Simulation summary

Task: estimate the DFT (PBEsol) result for RbScO$_{2}$ (P6$_{3}$/mmc) (uniaxial strain ε = -1% along [1-100]).
Answer: volume 14.2 Å³ per atom
In experiments on unstrained RbScO2 (P63/mmc), the volume is 14.63 Å³/atom (diffraction).

Q: What does r2SCAN meta-GGA give for In$_{2}$SSe$_{2}$ (Cm)?
A: The volume is 29.0 Å³ per atom.